Calculated properties

crystal & symmetry & case & theory & remark & result & lab value \\
\hline
NaVW₂S₆ & No. 193 & - & DFT-HSE06 & - & calculated least direct gap 1.68 eV; calculated band gap with spin-orbit coupling 1.55 eV & - \\
BiZnAlSe4 & P4/nnc & (100) surface & r2SCAN+rVV10 & perhaps lowered by a distortion & surface energy 0.37 J/m2 & - \\
Cd₄As₂Br₃ & No. 205 & - & r2SCAN+rVV10 & - & density 5.54 g/cm³; energy above competing phases -11 meV/atom; cohesive energy 2.38 eV/atom & - \\
SrCa₂MgTe₄ & No. 166 & - & DFT-r2SCAN & - & density 4.54 g/cm³; energy above competing phases 43 meV/atom; cohesive energy 3.79 eV/atom & - \\
MgAl₃SiP₅ & No. 4 & - & DFT-r2SCAN & - & electronic permittivity 7.52; lowest optical vibration at Γ 75 cm⁻¹; highest vibration at Γ, with the longitudinal shift 517 cm⁻¹; mean frequency of the polar vibrations 417 cm⁻¹ & - \\
CuPt3O4 & Pmna & - & r2SCAN+rVV10 & - & density 12.12 g/cm³; energy above competing phases 45 meV/atom; cohesive energy 4.76 eV/atom & - \\
TaReB & No. 51 & - & DFT-r2SCAN & - & magnetic moment 0.00 μB/atom & - \\
ScMo₂B₆ & No. 166 & - & DFT-r2SCAN & - & magnetic moment 0.00 μB/atom & - \\
ScNb2C2N & I4/mmm & spin-orbit: if heavy & linear response in r2SCAN & - & electron-phonon coupling λ 0.68 & - \\
Cd₂ZnGaSi₂As₅S & No. 1 & - & HSEsol, of the electrons alone, at long wavelengths & - & birefringence 0.070; refractive index 3.050 & - \\
Na3(CN2)(N3) & Pm-3m & (321) surface & DFT-r2SCAN & may be polar & surface energy 0.58 J/m2 & - \\
Zr4AlN2 & Cmcm & - & DFT-r2SCAN & - & bulk modulus 168 GPa & - \\
Ca2Hf2OF12 & Cm & - & r2SCAN+rVV10 & - & magnetic moment 0.00 μB/atom & - \\
CdMnO₃ & No. 62 & - & r2SCAN+U & - & calculated Kane energy of the transition across the least direct gap 0.00 eV; calculated height of the onset of absorption above the band gap 0.29 eV; birefringence at 589 nm 0.200; refractive index at 589 nm 2.62 & - \\
MgTi5O8 & F-43m & - & DFT-r2SCAN & - & formation energy -3.04 eV/atom & - \\
wurtzite CdSe & - & - & r2SCAN+rVV10 & - & volume 28.4 Å³/atom & volume 28.05 Å³/atom (diffraction) \\